- Rb2NiPdF6 [I4/mmm]: r2SCAN+U formation energy per atom -2.3 eV/atom
- hexagonal WFeP [P-62m]: DFT-PBE net magnetic moment μ 0.1 μ_B/atom
- rhombohedral Ba3P14 [R32]: r2SCAN+rVV10 volume per atom 26 Å³/atom; vs experiment: Ba3P14 (P21/c): volume = 24.94 Å³/atom (diffraction)
- trigonal U2N2S [P-3m1]: DFT-r2SCAN theoretical density 10.49 g/cm3, E_coh per atom 6.58 eV/atom, Fermi-level density of states 0.808 per eV per atom
- LuYAc2S6 [P21/c]: DFT-r2SCAN volume per atom 26 Å³/atom
- triclinic NaSiO2(OH) [P1]: r2SCAN+rVV10 energy relative to the most stable decomposition products 15 meV per atom
- tetragonal K4ScCr2F12 [I4_1]: r2SCAN+U formation energy per atom -3.3 eV/atom
- monoclinic AlCl3 [C2/m]: r2SCAN+D4 formation energy per atom -1.8 eV/atom; vs experiment: formation enthalpy = -704.2 kJ/mol, or -1.825 eV/atom (298.15 K)
- monoclinic Pb2HgO2I2 [C2/m]: DFT-HSE06 calculated minimum direct band gap 2.96 eV
- trigonal Mn2VF6 [P-31m]: DFT-r2SCAN energy relative to the most stable decomposition products 38 meV per atom
- triclinic C4H6S4 [P-1]: r2SCAN+rVV10 formation energy per atom 0.0 eV/atom
- orthorhombic Sr2ScGaO5: DFT-PBE theoretical density 4.70 g/cm3, energy relative to the most stable decomposition products -23 meV per atom, E_coh per atom 5.64 eV/atom
- orthorhombic CsKPa2Si4O14 [Amm2]: DFT-r2SCAN volume per atom 17 Å³/atom
- monoclinic Be2ScAlO5 [Cc]: DFT-PBE calculated band gap Eg 5.1 eV
- orthorhombic Y7FeGe [Immm]: DFT-PBE volume per atom 28 Å³/atom
- monoclinic Na2Zn6O7 [C2/m]: DFT-HSE06 calculated minimum direct band gap 2.40 eV
- tetragonal K2Na4Te3 [I4/mmm]: DFT-r2SCAN calculated band gap Eg 2.6 eV
- monoclinic AgPbF8 [P2_1/c]: DFT-PBE formation energy per atom -1.3 eV/atom
- orthorhombic AuInP2 [C222_1]: r2SCAN+rVV10 bulk modulus B 56 GPa
- La2CuCrO6 [R-3]: r2SCAN+rVV10 maximum local moment m_max 1.97 μB, magnetization 0.10 T, energy gain of the FM state over the most stable alternative spin configuration -41.9 meV per magnetic atom
- monoclinic SbF5 [P2_1]: r2SCAN+U volume per atom 16 Å³/atom
- Cs2RbVCl6 [Fm-3m]: r2SCAN+U maximum local moment m_max 1.75 μB, magnetization 0.07 T, energy gain of the FM state over the most stable alternative spin configuration 0.0 meV per magnetic atom
- Rb5IO6 [C2/m]: DFT-r2SCAN theoretical density 4.57 g/cm3, energy relative to the most stable decomposition products -80 meV per atom, E_coh per atom 3.13 eV/atom
- tetragonal La2MgSb4 [P-4m2]: r2SCAN+rVV10 volume per atom 31 Å³/atom
- bcc Fe: DFT-PBE net magnetic moment μ 2.2 μ_B/atom; vs experiment: saturation moment per atom = 2.216 μB (near 0 K)
- tetragonal CaBiO2Cl [I4mm]: DFT-r2SCAN theoretical density 5.63 g/cm3, energy relative to the most stable decomposition products 29 meV per atom, E_coh per atom 4.46 eV/atom
- orthorhombic Mn(SeH)2 [Fdd2]: a study of an altermagnet's splitting in HSE06 (with r2SCAN+rVV10's k-mesh correction) (remark: from a coarse k-mesh) average altermagnetic spin splitting (HSE06) 0.036 eV
- CsSmTe2 [R-3m]: DFT-PBE volume per atom 41 Å³/atom
- tetragonal Ag2B3AsS8 [P-4]: DFT-r2SCAN net magnetic moment μ 0.0 μ_B/atom
- trigonal SrI2 [P-3m1]: an optimally tuned hybrid with spin-orbit coupling calculated band gap Eg 5.8 eV
- trigonal Li4NpZrN4 [P-3m1]: DFT-r2SCAN formation energy per atom -1.2 eV/atom
- orthorhombic CsIO2F2 [Pca2_1]: HSEsol calculated band gap Eg 5.7 eV; vs experiment: band gap = 4.5 eV (powder)